Simulation summary

DFT (PBEsol) predicts that the (111) L12 Ag3Au surface (4.7 Å thick film) has an E_vac − E_F of 4.71 eV.
MACE-MPA-0+D3(BJ) (machine-learned potential) gives indium aluminum oxide (InAlO3) (R3c, rhombohedral) an atomic volume of 10.3 Å³/atom.
DFT (PBEsol) gives Bi substituting for Sn in a sheet of SnPtSe4 (25% Bi) a height difference Δz between the highest and lowest atoms of 3.088 angstrom, an average nearest-neighbor distance at the 6-coordinate dopant site of 2.825 angstrom and a change in the in-plane area per atom of 0.953 %.
As measured, bulk SiO2 (amorphous, fused silica) has a band gap of 8.7 eV. HSE06@PBE predicts that the (001) surface plane of moganite (silica) (3.4 Å thick film) has a computed bandgap energy of 6.74 eV.
PET-OMat-S (machine-learned potential) gives intermetallic Co3Al4 (Cm, monoclinic) a polycrystalline shear modulus in the Voigt-Reuss-Hill approximation of 65.82 GPa, a Hill-averaged Young's modulus of 166.4 GPa, a Poisson's ratio ν_H in the Hill approximation of 0.264, a polycrystalline longitudinal sound velocity of 6.295 km/s, a speed of sound (shear waves, polycrystal) of 3.566 km/s and a Debye characteristic temperature from elastic data of 501.4 K.
SCAN gives the (10-11) surface of BeF2 (P6222) (13.3 Å film) a computed smallest valence-to-conduction band gap at the same k-point of 6.858 eV.
MS2 predicts that VRuCoNiSi8 (Cm, monoclinic) has an electronic density of states near the Fermi level (within about 0.4 eV) of 0.348 states/eV per atom.
DFT (PBE) predicts that the (100) ordered TiSe0.5S0.5 surface (Imm2, orthorhombic) (5.0 Å thick film) has an E_vac − E_F of 3.92 eV.
DFT-LDA gives a two-dimensional crystal of nickel titanium chloride (NiTiCl6) (R3, rhombohedral) (number of layers: 2) a largest atomic spin magnetic moment of 1.377 μB.
DFT (PBEsol) predicts that Li2AgPb (F-43m) has a computed bandgap energy of 0.00 eV.
DFT (PBEsol) gives the (100) TiTaGe2Si2 surface (C2, monoclinic) (8.5 Å thick film) an electronic density of states near the Fermi level (within about 0.2 eV) of 0.595 states/eV per atom.
DFT (PBE) gives intermetallic CoNiAl2 (P21, monoclinic) a computed bandgap energy of 0.00 eV.
EAM (force field) predicts that the (001) surface of NiCu (P4/nmm) (14.1 Å film) has a surface formation energy of 2.24 J m-2.
LDA+U gives a two-dimensional crystal of O1-nickel dioxide (P-3m1, trigonal) (number of layers: 2) an electron affinity (EA) of 7.36 eV.
DFT (PBE) gives KMgAs (P4/nmm) a computed bandgap energy of 1.12 eV.
PBE+D3(BJ) gives a sheet of 6R-TaS2 (R3m) (3 layers) an electronic density of states near the Fermi level (within about 0.2 eV) of 0.526 states/eV per atom.
DFT (PBEsol) predicts that the (010) ordered Mg0.25Cd0.25Zn0.5S surface (Cm, monoclinic) (7.8 Å thick film) has a computed bandgap energy of 2.52 eV.
DFT (PBE) predicts that tin on the antimony site (SnSb) (site 1 of 2) in a sheet of Bi2Sb4Se3Te6 (12.5% Sn substitution) has a height difference Δz between the highest and lowest atoms of 7.239 angstrom, an average nearest-neighbor distance at the 6-coordinate dopant site of 3.017 angstrom and a change in the in-plane area per atom of -0.026 %.
rigid-ion Morse (force field) predicts that Zr3GeO8 (P2/m) has a polycrystalline shear modulus in the Voigt-Reuss-Hill approximation of 119.5 GPa, a Hill-averaged Young's modulus of 312.0 GPa and a maximum phonon frequency at Γ (simulation cell) of 944.1 cm-1.
In experiments on ZnTe (F-43m), the band gap is 2.25 eV (zinc blende). HSEsol gives zinc telluride (ZnTe) (F-43m, cubic) a computed bandgap energy of 1.90 eV.
DFT (PBEsol) predicts that Ba4As3 (I-43d) has an electronic density of states near the Fermi level (within about 0.4 eV) of 0.653 states/eV per atom.
DFT (PBE) gives the (010) Sb2STe2 surface (C2/m, monoclinic) (8.3 Å thick film) (remark: doubtful: the cells may differ in a second way, such as a distortion that only some of them made, so their differences needn't come from the stated change) an ionization potential of 5.00 eV.
PBE0@PBE gives a two-dimensional crystal of ordered Bi2Te1.5S1.5 an ionization potential of 6.20 eV.
r2SCAN meta-GGA predicts that a neutral H interstitial in WMo3 (P4/mmm) (32-atom cell, W-rich) (remark: doubtful: it includes the strain energy of another functional's geometry) has a defect formation energy of 0.77 eV.
In experiments on Au (phase not stated), the work function is 5.1 eV (clean surface in vacuum). RPBE predicts that the (0001) 4H-gold surface (16.8 Å thick film) has an E_vac − E_F of 4.95 eV.
DFT (PBEsol) predicts that the (110) ordered NiGe0.5Si0.5 surface (Pmm2, orthorhombic) (4.5 Å thick film) has an electronic density of states near the Fermi level (within about 0.2 eV) of 0.407 states/eV per atom.
PBE+D3(BJ) gives a sheet of SnPtS2Se2 (Pm) (3 layers) an energy of cleavage of 0.50 J m-2.
r2SCAN meta-GGA predicts that Ga3Al3Sb5P (Cm) (remark: doubtful: it includes the strain energy of another functional's geometry) has an energy relative to the composition-weighted average of GaAlP2 and GaAlSb2 in their Cm forms of 41.81 meV atom⁻¹.
SevenNet-l3i5 (machine-learned potential) gives yttrium scandium indium nitride (YScInN3) (I4mm, tetragonal) a polycrystalline shear modulus in the Voigt-Reuss-Hill approximation of 90.94 GPa, a Hill-averaged Young's modulus of 228.2 GPa, an elastic tensor component C11 of 289.7 GPa, an elastic tensor component C12 of 79.03 GPa, an elastic tensor component C13 of 105.3 GPa and an elastic tensor component C33 of 236.8 GPa.
DFT (PBEsol) predicts that a neutral Ga interstitial in Ga2Al3AsSb4 (Cm) (30-atom cell) has a displacement d_max of the most displaced host atom of 0.128 angstrom.
r2SCAN meta-GGA gives the (11-20) surface of Sn3SeTe2 (P-3m1) (6.7 Å film) an E_vac − E_F of 4.28 eV.
In experiments on W0.5Mo0.5Se2 (monolayer, P63/mmc), the optical gap is 1.65 eV (monolayer, 12 K, photoluminescence). DFT-LDA gives ordered W0.5Mo0.5Se2 (C2/m, monoclinic) a computed largest spacing between adjacent energy levels near the Fermi level of 0.883 eV and a computed HOMO-LUMO gap of 0.883 eV.